Crystal, Symmetry, Method, Remark, Calculated band gap [eV], observed
Mo₂P₄O₁₅, "P2₁/c, No. 14", HSE06, -, 3.38, -
NiP4, P21/c, HSE06, -, 0.00, -
K5AgI4, I4/mmm, HSE06, -, 2.07, -
Cu₃AgK₂F₁₂, "Cm, No. 8", HSE06, -, 0.00, -
Y₃Ge₂S, "Immm, No. 71", r2SCAN, -, 0.00, -
CeAg₂K₃Cl₉, "P-3m1, No. 164", HSE06, -, 1.08, -
2H-tungsten disulfide, -, GW (G0W0 from r2SCAN), -, 1.56, "band gap 1.32 eV (indirect, bulk)"
NpPaTlO₆, "Imma, No. 74", HSE06, -, 3.71, -
C-type GaP3O9, Cc, HSE06, -, 7.29, -
InTe, P63/mmc, HSE06, -, 0.00, "InTe (I4/mcm): band gap 0.22 eV (polycrystal, optical absorption)"
ZrNa₂TeS₂, "C2/m, No. 12", HSE06, -, 1.67, -
SnAg₇, "Fm-3m, No. 225", r2SCAN, -, 0.00, -
Mg₁₁Ba₆F₃₄, "P-1, No. 2", HSE06, -, 9.04, -
MgCd₂P₂O₈, "P-1, No. 2", HSE06, -, 4.85, -
Fe6OF11, Cm, HSE06, -, 1.97, -
Ti5B2As, I4/mcm, r2SCAN, -, 0.00, -
RuCdRbCl₆, "C2, No. 5", HSE06, -, 2.08, -
Li2NdTmSe4, P2/m, HSE06, 4f levels left out, 2.24, -
PdSbTe, "P2₁3, No. 198", HSE06, -, 0.00, "PdSbTe (cobaltite type): band gap 0 eV (a metal, no gap)"
Am3CmZr4O14, R-3m, HSE06, -, 3.12, -
NaRa2NpO6, Fm-3m, HSE06, -, 3.10, -
NbK₂Cl₄F₂, "C2/m, No. 12", HSE06, -, 2.57, -
Ni₇Si, "Fm-3m, No. 225", r2SCAN, -, 0.00, -
HgPdK₂H₆, "Fm-3m, No. 225", HSE06, -, 1.58, -
HfNpLa₂N₄, "P2/m, No. 10", HSE06, -, 0.00, -
ordered Au₂In₀.₅Al₀.₅, "C2/m, No. 12", HSE06, -, 0.00, -
PdNi₉Cr₂, "P4/mmm, No. 123", r2SCAN, -, 0.00, -
double perovskite IrMgLa₂O₆, -, HSE06, -, 1.42, -
YTlOSe, "P4/nmm, No. 129", HSE06, -, 1.21, -
TiAgLi₂F₈, "Cmmm, No. 65", HSE06, -, 3.01, -
AcPm₂K₃Se₆, "C2/m, No. 12", HSE06, 4f levels left out, 2.87, -
Au₂PdMn₂, "C2/m, No. 12", r2SCAN, -, 0.00, -